Simulation summary

compound & symmetry & system & theory & remark & result & experimental value \\
\hline
triclinic Sc3AuO6(100) surface & P-1 & 9.6 Å thick & MS-B86bl & - & VBM depth below vacuum 5.50 eV & - \\
rhombohedral Ta2NbCo9(0001) surface & R-3m & 18.5 Å thick & HSEsol & doubtful: it includes the strain energy of another functional's geometry & surface energy σ 0.14 J/m2 & - \\
monoclinic MgZn5O6 & P2 & neutral zinc-site vacancy (site 2 of 3), 24 atoms/cell & DFT-r2SCAN & - & net spin magnetisation per cell 2 μ_B; maximum local spin moment 0.375 μ_B & - \\
orthorhombic NiSi & Pmmn & bismuth dopant on a silicon site, on 1 of 16 sublattice sites & DFT-HSE06 & - & substitution energy E_sub 3.54 eV & - \\
α-cristobalite GeO2 & P41212 & cobalt dopant on a germanium site, on 1 of 8 sublattice sites & DFT-r2SCAN & doubtful & lattice volume change on a per-atom basis 1.555 % & - \\
CuSn2 & Pnma & (001) surface, 17.6 Å film & r²SCAN+SOC & - & density of states within about 0.2 eV of the Fermi energy 0.376 states/eV per atom & - \\
WCr3 & Fm-3m & neutral W-on-Cr antisite (next to 8 Cr), 32-atom cell & BEEF-vdW & doubtful & density of states within about 0.4 eV of the Fermi energy 0.723 states/eV per atom; net spin magnetisation per cell 1.51 μ_B & - \\
rhombohedral BaGe7P12 & R-3 & antimony dopant on a germanium site (6-fold site), on 1 of 14 sublattice sites & r²SCAN+SOC & - & theoretical largest energy gap near the Fermi level 0.966 eV; theoretical E_gap (HOMO-LUMO) 0.000 eV & undoped BaGe7P12 (R-3): band gap = 1.6 eV (powder, diffuse reflectance) \\
monoclinic CsZnInP2(010) surface & C2/m & 4.2 Å thick & DFT (LDA) & - & theoretical minimum vertical band gap 1.282 eV & - \\
orthorhombic Ga3NP2(010) surface & Imm2 & 16.4 Å thick & mBEEF & - & electron affinity (EA) 4.98 eV & - \\
monoclinic Rb2ThPbS4 & P2/m & bromine dopant on a sulfur site (next to 1 Pb, 3 Rb and 2 Th), 6.25% Br substitution & r²SCAN+rVV10 & doubtful: the moment doesn't fit the electron count, so bands are partly filled on this k-mesh & net spin magnetisation per cell 0.830 μ_B; maximum local spin moment 0.078 μ_B & - \\
Ba2InO4 & I4/mmm & - & DFT-PBEsol & - & density of states within about 0.2 eV of the Fermi energy 1.065 states/eV per atom; isotropic shear modulus μ (Hill approximation) 43.28 GPa; VRH-averaged elastic modulus E 112.4 GPa; C11 161.0 GPa; C12 53.20 GPa; C13 61.49 GPa & - \\
hexagonal ScPtSn(10-10) surface & P63mc & 7.8 Å thick & HSE12 & - & density of states within about 0.2 eV of the Fermi energy 0.440 states/eV per atom & - \\
CaY2Pd & P4/mmm & Sc substituting for Y, 1 in 16 & optB88-vdW & - & density of states within about 0.4 eV of the Fermi energy 1.185 states/eV per atom & - \\
Ti3Ir4In & P4/mmm & neutral Ti vacancy (site 3 of 3), 32-atom cell, from the pure elements & DFT-r2SCAN & - & E_form 3.30 eV & - \\
MoPd5 & - & (10-10)-oriented film, approximately 8 Å in thickness, {11-20}-oriented in the parent hexagonal frame, nickel in place of the outermost palladium & DFT-r2SCAN & doubtful & vacuum work function 4.63 eV & - \\
tetragonal Cu8Ge & I4/mmm & - & DFT (LDA) & - & density of states within about 0.2 eV of the Fermi energy 0.285 states/eV per atom & - \\
Ni2Ga2Al & P-3m1 & (11-20) surface, 8.0 Å film & DFT-HSE06 & - & theoretical energy band gap 0.00 eV & - \\
A15 Nb3In & - & - & DFT-r2SCAN & - & theoretical energy band gap 0.00 eV & band gap = 0 eV (a metal, no gap) \\
monoclinic SrY2F8(001) surface & C2 & 10.3 Å thick & DFT-PBEsol & - & VBM depth below vacuum 8.16 eV & - \\
monoclinic NaBaBO3 & C2/m & nitrogen dopant on an oxygen site (site 1 of 2), on 1 of 24 sublattice sites & DFT-PBEsol & doubtful & theoretical largest energy gap near the Fermi level 2.551 eV & - \\
rhombohedral VSb3Se8 & R-3m & - & HSE06+D3(BJ) & - & theoretical energy band gap 0.00 eV & - \\
Zr3Se2 & I4/mmm & - & DFT-r2SCAN & - & formation energy from the elements -1.22 eV atom⁻¹ & - \\
rhombohedral CrSiTe3 & R-3 & boron dopant on a silicon site, on 1 of 6 sublattice sites & r²SCAN+D3(BJ) & - & substitution energy E_sub 0.80 eV & - \\
tetragonal Cs2SrMgBi2 & P-4m2 & neutral strontium-on-cesium antisite, 24 atoms per supercell, pure elements as reference & DFT-PBEsol & - & E_form 0.42 eV & - \\
tetragonal Hf3Au5(110) surface & P4/mmm & 12.4 Å thick & r²SCAN+rVV10 & - & vacuum work function 4.56 eV & - \\
InSbO3 & R-3 & sheet, 2 layers & PBEsol+D3 & - & theoretical minimum vertical band gap 3.081 eV & - \\
hexagonal SrGaSi(11-20) surface & P-6m2 & 4.2 Å thick & PET-OMAD-S (machine-learned potential) & - & surface energy σ 0.86 J/m2 & - \\
monoclinic HfAsO4F & C2/m & neutral fluorine-site vacancy, 28 atoms per supercell, pure elements as reference & SevenNet-0 (machine-learned potential) & doubtful & E_form 3.37 eV & - \\
hexagonal TiWMo2Co12 & P-6m2 & vanadium dopant on a molybdenum site, on 1 of 6 sublattice sites & DFT-r2SCAN & - & lattice parameter a 5.038 Å; lattice parameter c 8.084 Å; mean distance between the dopant and its 12 nearest neighbours 2.502 Å; lattice volume change on a per-atom basis -0.464 % & - \\
Co2NiGa3 & P4/mmm & Cu substituting for Co, 1 in 8 & DFT-r2SCAN & - & lattice parameter a 2.792 Å; lattice parameter c 9.065 Å; mean distance between the dopant and its 14 nearest neighbours 2.666 Å; lattice volume change on a per-atom basis 1.000 % & - \\
Co3Ga4 & R-3m & Fe substituting for Co (11-fold site), 1 in 12 & DFT-PBEsol & - & lattice parameter a 4.004 Å; lattice parameter c 19.22 Å; mean distance between the dopant and its 11 nearest neighbours 2.534 Å; lattice volume change on a per-atom basis 0.293 % & - \\